First-principles data

BaWNF5 (P21, monoclinic); HSE06; net moment: 0.00 μB per atom
Te5S(201) slab (C2, monoclinic); r2SCAN+rVV10; surface energy: 0.29 J/m²
GaGe6Sb (I-42m, tetragonal); HSE06; calculated band gap: 0.36 eV
Ba3Pt intermetallic (Pnma, orthorhombic); r²SCAN; net moment: 0.00 μB per atom
lithium silver tantalum telluride (Li2AgTaTe4) (P-42m, tetragonal); r²SCAN; energy of formation: -0.60 eV per atom
pyrite-type SiO2 (Pa-3, cubic); r2SCAN0; volume: 7.1 Å³ per atom [experimental value: SiO2 (P3221): volume 12.56 Å³/atom (298 K, diffraction)]
Ge4Se3S (R3m, rhombohedral); r2SCAN+rVV10; shear modulus: 27 GPa; Young's modulus: 66 GPa
yttrium telluride (YTe3) (Cmcm, orthorhombic); r²SCAN; energy of formation: -1.06 eV per atom
silver indium telluride (AgInTe2) (Pna21, orthorhombic), temperature: 900, bands: hse06, carriers: holes, doping: 19; AMSET without the carriers' screening of phonons (r2SCAN's bands fitted to HSE06's, with spin-orbit coupling); Seebeck coefficient with 10¹⁹ holes per cm³ at 900 K by AMSET: 415 μV/K; peak power factor with holes at 900 K by AMSET: 14.1 μW/(cm K²); peak power factor with holes at 900 K by AMSET along the best axis: 15.5 μW/(cm K²); ratio of the best axis's peak power factor with holes at 900 K by AMSET to the worst axis's at that doping: 1.2; peak figure of merit with holes at 900 K for an assumed lattice: 0.84
ScCuSi2As4 (I-4); r²SCAN; density: 4.32 g/cm³; energy above competing phases: 161 meV/atom; cohesive energy: 3.90 eV/atom
MgZnAl2Sb2Te2 (P21, monoclinic); r²SCAN; Young's modulus: 62 GPa
CrHfSbO6 (P21/c); r2SCAN+U; density: 7.41 g/cm³; energy above competing phases: 38 meV/atom
MgCN2 (R-3m, rhombohedral); HSE06; calculated least direct gap: 5.90 eV
CsIn2SbAs(015) slab (I4mm, tetragonal); r²SCAN; surface energy: 0.26 J/m²
CdGe7Te8 (R3m, rhombohedral), temperature: 300; r2SCAN+rVV10; lattice thermal conductivity in its best direction at 300 K by the Boltzmann equation in r2SCAN: 1.33 W/(m K); mean lattice thermal conductivity with one isotope of each element at 300 K by the Boltzmann equation in r2SCAN: 1.21 W/(m K); share of the heat-carrying phonons' scattering that is by four-phonon collisions at 300 K by the Boltzmann equation in r2SCAN: 14.0 %; free path beyond which half of the heat is carried at 300 K by the Boltzmann equation in r2SCAN: 9.9 nm; lattice thermal conductivity along a at 300 K by the Boltzmann equation in r2SCAN: 1.33 W/(m K); lattice thermal conductivity along b at 300 K by the Boltzmann equation in r2SCAN: 1.33 W/(m K)
PoTe2 (P-3m1, trigonal); optB86b-vdW; energy of formation: -0.01 eV per atom
Fe2Ni3Cu (Cmmm), (311) surface; r²SCAN; work function: 4.92 eV
tantalum carbide (TaC) (P63/mmc, hexagonal); r2SCAN, intrinsic part, bands filled at 300 K; spin Hall conductivity in r2SCAN with the spin along its own flow: 138 ħ/e S/cm; spin Hall conductivity in r2SCAN: -647 ħ/e S/cm
delafossite CuFeO2 (R-3m, rhombohedral); r2SCAN+U with independent particles and r2SCAN+U's gap; electronic permittivity by independent particles: 8.00; absorption coefficient at 589 nm: 12.37 per μm; limiting solar efficiency of a film 30 nm thick: 12.2 %
NaLiAg6Ni2Pd2O12 (R3, rhombohedral), temperature: 300; Boltzmann equation in PET-MAD, on a structure that the potential relaxed and DFT didn't; share of the lattice thermal conductivity that is tunnelling between modes at 300 K by the Boltzmann equation in a learned potential: 4.31 %; share of the heat-carrying phonons' scattering that is by four-phonon collisions at 300 K by the Boltzmann equation in a learned potential: 17.0 %; free path beyond which half of the heat is carried at 300 K by the Boltzmann equation in a learned potential: 31.5 nm; lattice thermal conductivity along a at 300 K by the Boltzmann equation in a learned potential: 7.86 W/(m K); lattice thermal conductivity along b at 300 K by the Boltzmann equation in a learned potential: 7.86 W/(m K); lattice thermal conductivity along c at 300 K by the Boltzmann equation in a learned potential: 9.86 W/(m K)
Ba11InSb2As7 (Iba2, orthorhombic); HSE06; calculated least direct gap: 1.54 eV
MgGa2Ge2As2 (R-3m, rhombohedral); HSE06; calculated band gap: 0.00 eV
Mg4RhCu intermetallic (P4/mcc, tetragonal), spin-orbit: if heavy; r²SCAN; phonon-limited resistivity at 300 K along the best direction in r2SCAN, with any correction for spin-orbit coupling: 12.54 μΩ cm; ratio of the highest to the lowest resistivity by direction in r2SCAN, with any correction for spin-orbit coupling: 1.38; phonon-limited resistivity at 77 K by Ziman's formula in r2SCAN, with any correction for spin-orbit coupling: 2.23 μΩ cm; rise of the phonon-limited resistivity with temperature at 300 K in r2SCAN, with any correction for spin-orbit coupling: 0.363 % per K; Drude lifetime of the electrons at 300 K: 20.1 fs; plasma energy in r2SCAN: 4.20 eV
In2GaAlSiTe4 (P1, triclinic); HSE06; calculated least direct gap: 1.95 eV
Mg2HfIr2Ag intermetallic (P-3m1, trigonal); phonons alone in r2SCAN, at 300 K; mean free path of electrons at 300 K in r2SCAN: 10.3 nm
La2MgBi intermetallic (Fm-3m, cubic), (211) facet; r²SCAN; surface energy: 0.64 J/m²
barium bismuth oxide (Ba2Bi2O) (Pccm, orthorhombic); r²SCAN; energy of formation: -1.43 eV per atom
silver copper oxide (AgCu3O2) (I4132, cubic), temperature: 600, bands: hse06, carriers: electrons, doping: 19; perturbation theory (r2SCAN+U); electronic permittivity, as AMSET was given it: 6.6
CdSi7P2 (I-4m2, tetragonal), temperature: 300; Boltzmann equation in r2SCAN+rVV10; mean lattice thermal conductivity at 300 K by the Boltzmann equation in r2SCAN: 22.64 W/(m K); lattice thermal conductivity in r2SCAN with dispersion forces at 300 K in the worst direction: 9.56 W/(m K); ratio of the lattice thermal conductivity in r2SCAN with dispersion forces at 300 K in the best direction to that in the worst: 3.1; mean width of the phonons, as a share of their frequency, in r2SCAN with dispersion forces at 300 K: 0.6 %; share of the lattice thermal conductivity that is tunnelling between modes at 300 K by the Boltzmann equation in r2SCAN: 0.59 %
yttrium arsenide (YAs) (P-6m2, hexagonal); r²SCAN; volume: 25.5 Å³ per atom [experimental value: YAs (Fm-3m): volume 24.21 Å³/atom (diffraction)]
MnTa2NbS6 (P-1); r²SCAN (remark: the magnetic order is undecided); largest atomic moment: 4.14 μB; magnetisation: 0.00 T; size of the spin polarisation at Fermi level: 0.00 %; lead of parallel spins over the best other order: -4 meV per magnetic atom
scandium magnesium boride (Sc2MgB6) (R-3m, rhombohedral); r²SCAN; phonon-limited resistivity at 300 K along the best direction in r2SCAN, with any correction for spin-orbit coupling: 13.24 μΩ cm